DFT results

Ca$_2$Sc$_2$CAs$_2$ (space group P$\bar{6}$m2, No. 187), uniaxial strain ε = +3.6% along [0001] | r²SCAN | total energy per atom referenced to zero strain 10.40 meV atom⁻¹ | tension-positive uniaxial stress 3.882 GPa
ordered W$_{0.5}$Mo$_{0.5}$O$_3$, two-dimensional (2D) nanosheet, isotropic in-plane strain of +1.5% | GGA-PBE (remark: doubtful) | maximum distance from O to its first-shell neighbors 2.138 Å
DyLaRu$_6$C$_4$ (space group P6/mmm, No. 191) | GGA-PBE | near-Fermi-level density of states (DOS, window half-width ≈ 0.4 eV) 0.743 states/eV per atom | spin polarization around the Fermi energy -42.81 % | max. atomic spin moment m$_s$ 4.718 μ_B
Ga2AlSb3 (space group Cm), Cm order | HSE (remark: doubtful: it includes the strain energy of another functional's geometry) | total energy with respect to the Cc-ordered phase 0.194 meV atom⁻¹
Ge3Si3C (space group Cm), +2% uniaxial strain along [001] | PET-MAD-S 1.6 (machine-learned potential) | mean atomic volume 18 Å^3/atom
CuNb (space group Pm$\bar{3}$m, No. 221) | RPBE (remark: doubtful) | near-Fermi-level density of states (DOS, window half-width ≈ 0.2 eV) 0.664 states/eV per atom
PbSnBr$_2$I$_2$ (space group Pm, No. 6) | rev-vdW-DF2 | calculated band gap 1.7 eV
ZnSnBr$_6$, two-dimensional (2D) nanosheet | PET-OMAD-S+D3(BJ) (machine-learned potential) | mean 2D Young's modulus 22.24 N/m
Sr$_3$Hg (space group Fm$\bar{3}$m, No. 225) | GGA-PBE | heat of formation -0.1 eV atom⁻¹
Na3SbO3 (space group I-43m) | r²SCAN (remark: doubtful: it includes the strain energy of another functional's geometry) | heat of formation -1.8 eV atom⁻¹
ferroelectric LiNbO3 (space group R3c) | GGA-PBEsol | calculated E$_g$^dir 3.531 eV [observed: smallest direct gap 4.0 eV (single crystal, 298 K, direct transition)]
SbTe$_2$ (space group P$\bar{3}$m1, No. 164), constrained to the NiTe$_2$ lattice | GGA-PBE | near-Fermi-level density of states (DOS, window half-width ≈ 0.2 eV) 0.433 states/eV per atom | ⟨v$_F$⟩ 12.07 10⁵ m/s
B2 RuAl | r²SCAN | near-Fermi-level density of states (DOS, window half-width ≈ 0.2 eV) 0.756 states/eV per atom | ⟨v$_F$⟩ 5.795 10⁵ m/s
Mn2SeTe (space group P2/m), +1.5% uniaxial strain along [001] | HSE | calculated band gap 1.2 eV [observed: Mn2SeTe (alloy, P63mc): band gap 2.7 eV (film, UV-visible optical transmission)]
GeSi4 (space group R3m), -1.5% uniaxial strain along [11-20] | GFN1-xTB (tight binding) | mean atomic volume 22 Å^3/atom
InScO$_3$ (space group R32, No. 155) | GGA-PBE | calculated E$_g$^dir 3.190 eV
CoNiGe (space group P3m1) | r²SCAN | near-Fermi-level density of states (DOS, window half-width ≈ 0.2 eV) 0.520 states/eV per atom | spin polarization around the Fermi energy -21.45 % | max. atomic spin moment m$_s$ 1.343 μ_B
tungstenite (WS$_2$) (space group P6$_3$/mmc, No. 194) | optB88-vdW (remark: without LO-TO splitting) | highest phonon wavenumber at q = 0 (without LO–TO splitting) 431 1/cm [observed: highest zone-centre phonon 438.3 cm⁻¹ (powder, 300 K, infrared reflectance)]
ordered Sn$_{0.25}$Ge$_{0.25}$Si$_{0.5}$P (space group I$\bar{4}$, No. 82) | GGA-PBE | mean atomic volume 21 Å^3/atom
FePt$_2$Ni (space group Pmmm, No. 47), uniaxial strain ε = +2.4% along [001] | EAM (force field) | total energy per atom referenced to zero strain 2.894 meV atom⁻¹ | tension-positive uniaxial stress 2.828 GPa
cubic perovskite CaZrO$_3$, relaxed from Pm-3m | GGA-PBE | calculated band gap 3.3 eV
MgZnSnSe$_4$ (space group Aem2, No. 39) | GGA-PBEsol | mean atomic volume 26 Å^3/atom
MgMnTi4O8 (space group F-43m) | GGA-PBEsol | magnetic moment per atom 0.2 Bohr magnetons per atom
AlBAs2 (space group R3m) | GGA-PBE | calculated E$_g$^dir 0.542 eV